DFT results

In experiments on Cu2ZnSnS4 (I-4), the volume is 20.02 Å³/atom (293 K, diffraction). We ran PBEsol on Cu2ZnSnS4 in I-4 and found that its volume is 19.4 Å³/atom.